DFT results

HCrO2 in Pnma; GGA-PBE; largest spin moment on one atom 2.303 μB
rhombohedral antimony triiodide; PET-OMat-S+D3(BJ) (machine-learned potential); volume 40.4 Å³ per atom [experiment: volume = 42.20 Å³/atom (diffraction)]
Ti3Hf2C2N3 in Imm2, +1% biaxial strain in the (001) plane; DFT-LDA; computed band gap 0.00 eV
ZrS2 in P42/nmc; GGA-PBE; lowest optical phonon at the zone centre (negative if imaginary) -63.28 cm⁻¹
rhombohedral AlInCdO4 in R3m, #160, +2% uniaxial strain parallel to [0001]; PET-OMAD-S (machine-learned potential); volume 12.3 Å³ per atom
Ta2O5 in Pmmn, -2.4% biaxial strain in the (001) plane; SevenNet-0 (machine-learned potential); energy relative to the unstrained cell 21.95 meV/atom; mean in-plane stress, positive in tension -10.18 GPa
niobium ditelluride, nanosheet; GGA-PBEsol; work function 5.06 eV
hexagonal close-packed yttrium; PBE+SOC; density of states within about 0.2 eV of the Fermi level 1.948 states/eV per atom; mean Fermi velocity 2.586 10⁵ m/s
rhombohedral AlNi2PtCu4 in R-3m, #166, at 12 GPa; PW91; density of states within about 0.2 eV of the Fermi level 0.475 states/eV per atom
ZrCl3 in P63/mcm; WC (remark: doubtful); density of states within about 0.2 eV of the Fermi level 0.405 states/eV per atom
tetragonal SnHfPb2O6 in P4/mmm, #123, at 5 GPa; GGA-PBE; change in volume -2.921 %
TiHf2Se6, nanosheet, +2% in-plane uniaxial strain perpendicular to the shortest lattice vector, other dimensions fixed; GGA-PBEsol; electron affinity 5.26 eV
tetragonal Hg3SeTe2 in I-4m2, #119; GGA-PBEsol; density 7.919 g/cm³; mean distance to the nearest neighbour 2.752 Å; lattice constant a 4.545 Å; mean distance from the Hg site to its 4 nearest neighbours 2.771 Å
high quartz (silica), biaxial ε∥ = +1%, (10-10) plane; BKS (force field); energy relative to the unstrained cell 1.998 meV/atom; mean in-plane stress, positive in tension 2.286 GPa
MnCoPtPd in Pmm2, -1.5% uniaxial strain along [100]; GGA-PBE; net moment 0.00 μB per atom
orthorhombic HZO in Pmmn, #59, +1% uniaxial strain parallel to [100]; HSE06@PBE; computed band gap 6.18 eV
Mn2SeTe in C222, +2% uniaxial strain along [001]; HSEsol; computed band gap 2.23 eV [experiment: Mn2SeTe (alloy, P63mc): band gap = 2.7 eV (film, UV-visible optical transmission)]
orthorhombic Ni3CoHf2Si4 in C222, #21; GGA-PBE; energy of formation -0.75 eV per atom
orthorhombic NiSiSb in Pbca, #61; GGA-PBE; lattice constant a 6.135 Å; lattice constant b 6.214 Å; lattice constant c 10.83 Å
NbWS2Te2 in P3m1; optB88-vdW; density of states within about 0.2 eV of the Fermi level 0.639 states/eV per atom
tetragonal LaOBiS2, +1.5% strain along the [110] axis, no transverse cell relaxation; r2SCAN+rVV10 (remark: without LO-TO splitting); top optical phonon 498 cm⁻¹
ScInN2 in R-3m, at 4 GPa; MACE-MPA-0 (machine-learned potential); volume 11.9 Å³ per atom
GdY3Ni4Sb4 in P-43m; GGA-PBEsol; net moment 0.58 μB per atom
trigonal Sn2ZnNi in P-3m1, #164, at 2.5 GPa; GGA-PBEsol; change in volume -2.639 %
hexagonal B2NP in P-6m2, #187; r2SCAN+rVV10 (remark: without LO-TO splitting); top optical phonon 1361 cm⁻¹
tetragonal Zr3HfO8 in P-42m, #111, biaxial ε∥ = +2%, (001) plane; HSE06@PBE; computed smallest direct gap 5.846 eV
niobium iron antimonide half-Heusler; PET-OMat-S (machine-learned potential); bulk modulus 145 GPa
Cu3AsS4 in Pmn21, +1% biaxial strain in the (001) plane; GGA-PBE; longest distance from Cu to its first shell of neighbours 2.344 Å; strain normal to the (001) plane -0.536 %
hexagonal AlBNP in P-6m2, #187, biaxial ε∥ = +0.75%, (0001) plane; PET-OMat-S+D3(BJ) (machine-learned potential); lowest optical phonon at the zone centre (negative if imaginary) 46.73 cm⁻¹
orthorhombic Sn2AuSb2 in C222, #21; PET-OMat-S (machine-learned potential); volume 26.8 Å³ per atom
trigonal AlInBN3 in P3m1, #156; HSE06@PBE; computed smallest direct gap 1.977 eV
metacinnabar (mercury sulfide), in the unit cell of CdS; GGA-PBE; bulk modulus 63 GPa [experiment: unstrained HgS (phase not stated): bulk modulus = 68.6 GPa]